- KMnRhS3 in Cmcm: r²SCAN average volume per atom 20.6 Å³/atom
- CrB3C in Pmn21: r²SCAN average volume per atom 7.1 Å³/atom
- U2BN in R-3m: GGA-PBE average volume per atom 13.7 Å³/atom
- MnCl in P6₃/mmc: r²SCAN+U average volume per atom 25.1 Å³/atom
- Li₄Pt₂AlPb in I4̄2d: r²SCAN average volume per atom 15.2 Å³/atom
- Sr₂(NO₃)(OH)₃ in P6̄2m: GGA-PBE average volume per atom 11.6 Å³/atom [experiment: volume = 11.20 Å³/atom (293 K, diffraction)]
- graftonite Fe3(PO4)2 in P21/c: r²SCAN+U average volume per atom 11.7 Å³/atom [experiment: volume = 11.57 Å³/atom (diffraction)]
- AuAlO₃ in C2/m: r²SCAN+rVV10 average volume per atom 12.2 Å³/atom
- YIrB in P6₃/mmc: r²SCAN average volume per atom 16.5 Å³/atom
- Rb3YF6 in I4/m: r²SCAN average volume per atom 20.8 Å³/atom [experiment: Rb3YF6 (I4/mmm): volume = 20.16 Å³/atom (diffraction)]
- ordered K₀.₅Na₀.₅ScTe₂ in R3̄m: r²SCAN+rVV10 average volume per atom 30.2 Å³/atom
- CsLa₄Sb₃SeS in R3m: HSE average volume per atom 35.0 Å³/atom
- Fe₅Pt₃ in Cmmm: r²SCAN average volume per atom 13.6 Å³/atom
- K₆VBiTe₃ in P6₃mc: r²SCAN average volume per atom 40.6 Å³/atom
- HfVAl in Cm: r²SCAN average volume per atom 17.2 Å³/atom
- AgVF₇ in P2₁: r²SCAN+U average volume per atom 15.1 Å³/atom
- FeCl2·2H2O in Immm: r²SCAN+U+rVV10 average volume per atom 11.8 Å³/atom [experiment: FeH4Cl2O2 (C2/m): volume = 12.57 Å³/atom (diffraction)]
- Ta3Rh4Al in P4/mmm: GGA-PBE average volume per atom 15.4 Å³/atom
- SrCu₉Sn₄ in I4/mcm: r²SCAN average volume per atom 16.5 Å³/atom
- Rb2GeSe3 in C2/m: HSEsol average volume per atom 33.9 Å³/atom [experiment: volume = 33.99 Å³/atom (diffraction)]
- Pd₄Pt₃Cu₄ in C2/m: r²SCAN average volume per atom 13.9 Å³/atom
- Zr2TaB6 in P6/mmm: GGA-PBE average volume per atom 9.9 Å³/atom
- LuPt₂O₄ in I4₁/a: r²SCAN average volume per atom 11.7 Å³/atom
- Cs₂BiBr₆ in Fm3̄m: r²SCAN+rVV10 average volume per atom 35.7 Å³/atom
- Ba₂OSe in P4/nmm: r²SCAN+rVV10 average volume per atom 29.1 Å³/atom
- NaInTe₂ in I4̄2d: r²SCAN+rVV10 average volume per atom 37.2 Å³/atom [experiment: NaInTe2 (I4/mcm): volume = 31.53 Å³/atom (diffraction)]
- Ti₄Fe₃Ir in Im3̄m: r²SCAN average volume per atom 13.9 Å³/atom
- Ta₅Ni₄Os₃ in P4/mmm: r²SCAN average volume per atom 14.4 Å³/atom
- LaFe₃ in P6₃/mmc: GGA-PBE average volume per atom 18.2 Å³/atom
- Ca₃Bi₆Te₂Cl₈ in C2/m, no spin: r²SCAN+rVV10 average volume per atom 31.5 Å³/atom
- La2CuInSe3S2 in Cmc21: r²SCAN+rVV10 average volume per atom 22.9 Å³/atom
- HoMgPd in P6̄2m: r²SCAN average volume per atom 21.2 Å³/atom